First-principles data

AlHfBi in P4/nmm (on the lattice of MgHfBi) was studied in HSE, where its D(E) averaged from about 0.2 eV below to about 0.2 eV above E_F equals 0.310 states/eV per atom. Al8As5Sb3 in R3m was studied in PBEsol+D3(BJ) (remark: doubtful), where its conduction-band effective mass equals 0.10 m_e. Within HSE, alpha-V2O5 in Pmmn (+3% biaxial strain in the (100) plane) is found to have a calculated band gap of 3.58 eV. In experiments on unstrained V2O5 (orthorhombic layered (Pmmn)), the optical gap is 2.3 eV (single crystal, 300 K, transmission EELS). Within HSE, LiCuGa2Se3S in P1 is found to have a density ρ of 4.559 g/cc, an average nearest-neighbor distance of 2.361 Å, an a-axis lattice constant of 5.632 Å, a b-axis lattice constant of 5.687 Å, a lattice parameter c of 6.737 Å and an average nearest-neighbor distance around Se (CN = 4) of 2.452 Å. Within vdW-DF2, zirconium(IV) oxide in P4₂/nmc (strained +4.5% in shear between [100] and [001]) is found to have a total energy per atom referenced to zero strain of 0.639 meV per atom and a shearing stress (τ) of 0.367 GPa. CdZn2SSe2 in Cm was studied in rev-vdW-DF2, where its conduction-band effective mass equals 0.09 m_e. HfNbGe2 in Imm2 was studied in HSE (remark: without LO-TO splitting), where its top zone-centre optical mode equals 276 cm-1. Within r²SCAN, Ba₄SSe₃ in P4/mmm is found to have a softest optical mode frequency at q = 0 (negative if unstable) of 40.31 cm-1, an average lattice thermal conductivity at 300 K of 5.006 W/mK, a phonon thermal conductivity κ_ph in the plane normal to c at 300 K of 5.371 W/mK, a c-axis lattice thermal conductivity at 300 K of 4.276 W/mK and an isotopically pure lattice thermal conductivity κ_pure at 300 K, averaged over x, y and z of 5.064 W/mK. Within r²SCAN, Cd₂Y in Fd-3m is found to have a formation energy from the elements of -0.34 eV/atom. ZrNi₆Al in P4/mmm (P = 8 GPa) was studied in GGA-PBEsol, where its cell volume per atom equals 11.3 A^3/atom. Within r²SCAN, Rb₂K₂HgP₂ in R-3m is found to have a formation energy from the elements of -0.47 eV/atom. SnSi₅C₆ in P3m1 (biaxially strained by -0.8% in the (0001) plane) was studied in GGA-PBEsol (remark: without LO-TO splitting), where its top zone-centre optical mode equals 930 cm-1. Al₅AsSb₄ in R3m (under uniaxial strain of +3% in the [1-100] direction) was studied in PET-OMat-S (machine-learned potential), where its total energy per atom referenced to zero strain equals 6.108 meV per atom and its uniaxial stress σ (positive in tension) equals 2.267 GPa. Within HSE06+BSE, YLuPAsO₈ in I-4m2 (remark: doubtful) is found to have a binding energy of the first direct exciton of 0.873 eV and a BSE refractive index at 589 nm of 1.871. cadmium zirconate in Pnma was studied in r2SCAN+D3(BJ)-ATM, where its formation energy from the elements equals -2.74 eV/atom. Ba₂Sb in I4/mmm was studied in r²SCAN, where its a-axis lattice constant equals 5.233 Å, its lattice parameter c equals 19.04 Å, its density ρ equals 5.050 g/cc, its average nearest-neighbor distance equals 3.577 Å and its average nearest-neighbor distance around Sb (CN = 9) equals 3.707 Å. Experiment gives Ba2Sb (I4/mmm) a = 5.22, c = 18.46 Å (La2Sb type, X-ray diffraction) and a density of 5.23 g/cm³ (La2Sb type, X-ray diffraction). Tl2SiSe3 in P-1 was studied in GGA-PBEsol, where its calculated band gap equals 1.28 eV. When Tl2SiSe3 (phase not stated) is measured, the band gap is 2.1 eV. copper iron diselenide in P-4m2 was studied in rVV10 (remark: not the ground state), where its formation energy from the elements equals -0.10 eV/atom. silicon(IV) oxide in C222₁ (under uniaxial strain of +4.5% in the [001] direction) was studied in optB88-vdW (remark: doubtful: the cell's symmetry or starting geometry may have kept it from a lower structure), where its cell volume per atom equals 15.2 A^3/atom. When unstrained SiO2 (C2221) is measured, the volume is 15.08 Å³/atom (diffraction). Within r²SCAN, YNiHgSi2 in I-4m2 is found to have a density ρ of 7.775 g/cc, an average nearest-neighbor distance of 2.543 Å, an a-axis lattice constant of 4.076 Å, a lattice parameter c of 10.40 Å and a ⟨d⟩ from the Hg site to its 4 NNs of 2.499 Å. In₅PSb₄ in I-4 was studied in GGA-PBEsol, where its cell volume per atom equals 32.5 A^3/atom. strontium aluminum tantalate in P4/mmm was studied in DFT-LDA (remark: doubtful: it includes the strain energy of another functional's geometry), where its formation energy from the elements equals -3.65 eV/atom. antiperovskite Ca₃SnO (under uniaxial strain of -4.5% in the [111] direction) was studied in rev-vdW-DF2, where its cell volume per atom equals 21.7 A^3/atom. Measurements on unstrained Ca3SnO (Pm-3m) find a volume of 22.59 Å³/atom (diffraction). V₃Pd₂ in I4/mmm (in the unit cell of V₃Au₂) was studied in r²SCAN, where its D(E) averaged from about 0.2 eV below to about 0.2 eV above E_F equals 0.901 states/eV per atom.